| formula | symmetry | case | method | atomic volume [A^3/atom] | expt. |
|---|---|---|---|---|---|
| hcp Cu | - | - | GFN1-xTB (tight binding) | 14.0 | Cu (Fm-3m): volume = 11.81 Å³/atom (diffraction) |
| ordered Sn0.5Si0.5C | #186 | ε_[0001] = -1.5%, uniaxial | DFT-PBE | 13.2 | - |
| Mn3RhN | Pm-3m | at 3 GPa | PET-OMat-S (machine-learned potential) | 11.7 | - |
| In3Ga2N5 | Cm | - | PET-OMat-S (machine-learned potential) | 14.2 | - |
| LaAgO2 | #166 | ε_[0001] = +1%, uniaxial | DFT-PBEsol | 19.0 | - |
| WTeO3Se3 | #35 | at 1 GPa | DFT (LDA) | 24.5 | - |
| HfSiO4 | #115 | - | PET-OMAD-S (machine-learned potential) | 10.0 | HfSiO4 (I41/amd): volume = 10.73 Å³/atom (diffraction) |
| ScYO3 | R-3c | - | MACE-MPA-0 (machine-learned potential) | 14.6 | - |